Calculated properties

At the Tsu-Esaki tunnelling with the PBEsol/HSE06 barrier and PBEsol band mass level, HfN on 2.1 nm HfO2 and 0.5 nm SiO2, oxygen plane with 3 N, contact plane with 4 Mo shows a log10 of the gate leakage of -4.02 A/cm².

According to r2SCAN, YFeCoGe2 (I-4m2) has a formation energy of -0.48 eV per atom.

Measurements on LiAl (Fd-3m) find a formation enthalpy of -13 kcal/mol (298 K). According to r2SCAN+rVV10, LiAl (Pm-3m) has a formation energy of -0.08 eV per atom.

At the vdW-DF-cx level, BaSnI (P-3m1) shows an exfoliation energy of 11.5 meV/Å².

According to r2SCAN+rVV10, a (10-12)-oriented Zr2N2Se surface (P63/mmc, #194) has a surface energy of 1.76 J/m².

At the r2SCAN level, a (110)-oriented TiGeAs surface (P4/nmm, #129) shows a surface energy of 1.12 J/m².

According to band alignment in G0W0 (on r2SCAN's bands), the (102) surface of ZnAl2Se4 (I-4) (atoms: as cut) has an ionisation energy by G0W0 of 6.93 eV and an electron affinity by G0W0 of 2.96 eV.

In the lab, Na3SbS4 (P-421c) shows a volume of 23.39 Å³/atom (diffraction). At the r2SCAN level, tetragonal Na3SbS4 shows a volume of 23.3 Å³ per atom.

Experimentally, TiOF (rutile, P42/mnm) has a density of 4.22 g/cm³ (X-ray density, X-ray cell). At the r2SCAN+D4 level, TiOF (P21/c, #14) shows a density of 4.02 g/cm³ and an energy above competing phases of 18 meV/atom.

According to r2SCAN, half-Heusler YPtSb has a density of 9.44 g/cm³, an energy above competing phases of -173 meV/atom and a cohesive energy of 5.47 eV/atom.

According to PBE, Ir3V (Strukturbericht L1_2) at 0.7 on the V-richness scale has a mean surface energy of 2.68 J/m² and a spread of the work function of 348 meV.

At the r2SCAN+rVV10 level, CsSrAl5Ge (P4/nmm, #129) shows a magnetic moment of 0.00 μB per atom.

At the r2SCAN+rVV10 level, SrPd3S4 (Pm-3n) shows a density of 5.87 g/cm³, a cohesive energy of 4.38 eV/atom and a states at Fermi level of 0.054 per eV per atom.

According to drift-diffusion with the PBEsol/HSE06 barrier, the ZrN-gated HfO2/SiO2 bilayer (1.8 nm/0.7 nm) containing 1 cap-plane Zr and 2 second-plane C atoms plus 3 oxygen-plane and 4 contact-plane vacancies has a threshold voltage of 0.370 V.

At the r2SCAN, against HSE06's band edges level, Nb on W's site in BiIrWO6 (P21/c) shows a defect's acceptor level, above the valence-band top of 0.13 eV and a defect's deepest level, from the nearer band edge of 0.13 eV.

According to PET-MAD, by classical dynamics at 300 K, Cs2Zn3S4 (Ibam, #72) (temperature: 1200) has a linear thermal expansion at 300 K in dynamics under a universal potential of 21.2 10⁻⁶/K.

At the r2SCAN+rVV10 level, LiTiON (P-3m1, #164) shows a density of 3.61 g/cm³, an energy above competing phases of 295 meV/atom and a cohesive energy of 5.55 eV/atom.

At the r2SCAN level, RaPtP (P213, #198) shows a formation energy of -1.12 eV per atom.

According to Quantum ESPRESSO (PBE, equivalent core), the H3C–Si(O)–Si–OCH3 surface dimer under +1% strain has a Si 2p shift of the left atom of 0.56 eV and a Si 2p shift of the right atom of 0.65 eV.

According to mBJ, LiHg2InTe4 (I-42m, #121) has a calculated excess of the least direct gap over the band gap in mBJ of 0.00 eV.

According to r2SCAN, CaZrS3 (R-3, #148) has a volume of 24.0 Å³ per atom.

According to HSE06+D3, Nb6Mo3O18(SeO3)4(SeO4)2 (C2) has a volume of 14.0 Å³ per atom.

At the PBE level, a (101)-oriented LaIr2Al2 surface (P4/nmm, #129) shows a surface energy of 1.46 J/m².

At the r2SCAN level, rutile-type PdF2 shows a largest atomic moment of 1.33 μB, a magnetisation of 0.00 T and a lead of parallel spins over the best other order of -121 meV per magnetic atom.

In the lab, ThGe (Fm-3m) shows a density of 9.17 g/cm³ (NaCl type, X-ray). According to r2SCAN+rVV10, ThGe (Fm-3m) has a density of 9.04 g/cm³, an energy above competing phases of -135 meV/atom, a cohesive energy of 6.15 eV/atom and a states at Fermi level of 0.24 per eV per atom.

According to PBEsol, CeNiGa (P-62m) has a volume of 17.4 Å³ per atom.

At the r2SCAN level, Li2Ba2P (R-3m, #166) shows a volume of 33.7 Å³ per atom.

According to r2SCAN, the (10-10) surface of hexagonal YbCu5 (P6/mmm) has a surface energy of 1.37 J/m².

At the B3LYP-D3(BJ) saddle energies with OrbMol vibrations in transition-state theory and a hole-coating simulation level, methylboron dichloride (100 °C) shows a log10 of the exposure that coats the hole, in Pa·s of 1.39.

According to r2SCAN+rVV10, a (21-30)-oriented wurtzite BeO surface (P63mc, #186) has a surface energy of 1.85 J/m².

According to r2SCAN, YScNi (P4/mbm) has a density of 4.96 g/cm³, an energy above competing phases of 116 meV/atom, a cohesive energy of 4.46 eV/atom and a states at Fermi level of 1.13 per eV per atom.

According to r2SCAN+rVV10, a (110)-oriented CaPdBi surface (F-43m, #216) has a work function of 3.71 eV.